| formula | symmetry | case | functional | remark | result | measured |
|---|---|---|---|---|---|---|
| W2TeSe3 | - | 2D slab | HSE06@PBE | doubtful | electron affinity 3.31 eV | - |
| MoB | I41/amd | - | DFT (LDA) | - | V/N 10.0 A^3/atom | volume 10.23 Å³/atom (diffraction) |
| ReMoO6 | P21/m | - | DFT (PBE) | - | V/N 13.8 A^3/atom | - |
| LaCu2 | #191 | at p = 1 GPa | WC | - | V/N 19.7 A^3/atom | LaCu2 (P6/mmm) at ambient pressure: volume 20.81 Å³/atom (diffraction) |
| Ba2TiPbO6 | #38 | under biaxial strain of -1.5% in the (001) plane | LDA+U | - | energy relative to the unstrained structure 5.784 meV per atom; mean in-plane stress (negative in compression) -4.523 GPa | - |
| MnOsSn | #194 | - | DFT (PBE) | - | net magnetic moment μ 1.04 μ_B/atom | - |
| In2GaAlN4 | #7 | under biaxial strain of +0.8% in the (001) plane | PET-OMat-S+D3(BJ) (machine-learned potential) | - | energy relative to the unstrained structure 1.849 meV per atom; mean in-plane stress (negative in compression) 2.731 GPa | - |
| Fe3PdN | Pm-3m | +2.4% biaxial strain in the (001) plane | MACE-MPA-0 (machine-learned potential) | - | energy relative to the unstrained structure 9.300 meV per atom; mean in-plane stress (negative in compression) 5.295 GPa | - |